DFT results

Calculations on ZnAg2AsS4 (space group I-4) with r2SCAN (remark: doubtful: the cell's symmetry or starting geometry may have kept it from a lower structure) yield a N(E) within ~0.4 eV of E_F of 0.303 states/eV per atom. Calculations on the (10-11) U2PN2 surface (space group P-3m1) (8.7 Å thick) with r2SCAN yield a spin polarization around the Fermi energy of 98.48 % and a highest spin moment of any atom of 1.925 μB. Calculations on the (0001) Pt3RhSb8 surface (space group R-3) (3.7 Å thick) with r2SCAN yield a N(E) within ~0.2 eV of E_F of 0.410 states/eV per atom. Calculations on a two-dimensional (2D) nanosheet of SnZrHfS6 (space group R3) (1 monolayer) with TASK yield a theoretical band gap of 1.58 eV. Calculations on the neutral K vacancy (VK) in K3TeH (space group Pm-3m) (40-atom supercell, referenced to the pure elements) with SCAN+rVV10 (remark: doubtful: it includes the strain energy of another functional's geometry) yield an energy of formation of 2.79 eV. Calculations on a C atom occupying a B lattice site (CB) in Zr2B (space group R-3m) (1 out of 8) with PET-OMAD-S (machine-learned potential) yield a substitution energy of 1.18 eV. Calculations on Sn2Zn2Ag4S2Te5I (space group P1) (well-separated dopants) with MACE-MPA-0 (machine-learned potential) yield a pair association energy (negative favors association) of 0.011 eV. With LDA, we obtain for the (100) In2Cu2Sb surface (space group C2/m) (17.2 Å thick) (remark: doubtful: it includes the strain energy of another functional's geometry) a surface energy of 0.62 J/m2. With PET-OMat-S (machine-learned potential), we obtain for InZrSeS (space group R3m) a cell volume per atom of 24.4 Å³/atom. With PBEsol, we obtain for the (100) surface of AgIn (space group P21/m) (6.5 Å film) (remark: doubtful) a N(E) within ~0.2 eV of E_F of 0.530 states/eV per atom. Calculations on a neutral Mg vacancy (next to 10 Mg and 2 Sn) in Mg14NiSn (space group P-6m2) (32-atom cell) with HSE06 yield a N(E) within ~0.4 eV of E_F of 0.326 states/eV per atom. With HSE06+D3(BJ), we obtain for a two-dimensional (2D) nanosheet of TiTe2 (space group P63mc) (4 ML) a theoretical band gap of 0.00 eV. Measurements on bulk TiTe2 (P-3m1) find a band gap of 0 eV (metallic, no gap). With PBEsol, we obtain for Mn substituting for Fe in FeRh2Pt9 (space group P4/mmm) (1 in 4) a substitution energy of -0.45 eV. Calculations on P substituting for O (site 1 of 3) in NaPb2O6I (space group P21/c) (1 in 24) with HSE06 yield a theoretical max. energy gap near E_F of 1.513 eV, a theoretical occupied-unoccupied gap of 1.299 eV, a cell spin magnetic moment of 1 μB and a highest spin moment of any atom of 0.414 μB. With MACE-MPA-0 (machine-learned potential), we obtain for Al2PdAgMg (space group P-1) a ΔH_f of -0.38 eV atom⁻¹. Calculations on the (010) Ba6O5F surface (space group C2/m) (5.8 Å thick) with HSE06 yield a WF of 1.91 eV. With HSE06, we obtain for the (10-10) surface of NbCu2 (space group P63/mmc) (4.2 Å film) a theoretical band gap of 0.00 eV. With r2SCAN+rVV10, we obtain for a neutral Ni interstitial in La2Ni3Zn5 (space group P-4m2) (30-atom cell) a N(E) within ~0.4 eV of E_F of 0.601 states/eV per atom. With r2SCAN+rVV10, we obtain for the neutral S vacancy (VS) (next to 1 Ta and 2 Zr) in MoTa2ZrS8 (space group Pmm2) (24-atom supercell, referenced to the pure elements) (remark: doubtful) an energy of formation of 2.69 eV. With vdW-DF-cx, we obtain for a (10-10) slab of Al6PdLa2 (ca. 10 Å thick, in the ordered crystal's own setting) a WF of 3.25 eV. Calculations on CaMg2Au2 (space group P4/mmm) with OFR2 yield a N(E) within ~0.4 eV of E_F of 0.454 states/eV per atom. Calculations on the (101) CoRh surface (space group P4/mmm) (10.5 Å thick) with HISS (remark: doubtful: it includes the strain energy of another functional's geometry) yield a surface energy of 1.66 J/m2. With PBEsol, we obtain for AlCo2 (space group Cmmm) a cell volume per atom of 11.0 Å³/atom. Calculations on the neutral Ti vacancy (VTi) (site 2 of 5) in In3PtTi12 (space group P4/mmm) (32-atom supercell, referenced to the pure elements) with PET-OMAD-S (machine-learned potential) yield an energy of formation of 1.81 eV.